Simulation summary

Experimentally, Ti5Si3 (P63/mcm) has a volume of 15.57 Å³/atom (diffraction). Within PBEsol, hexagonal Ti5Si3 is found to have a V/N of 15.0 Å3/atom. trigonal nickel aluminum oxide (Ni8Al2O11) (space group P-3m1) was studied in r2SCAN+U, where its V/N equals 9.6 Å3/atom.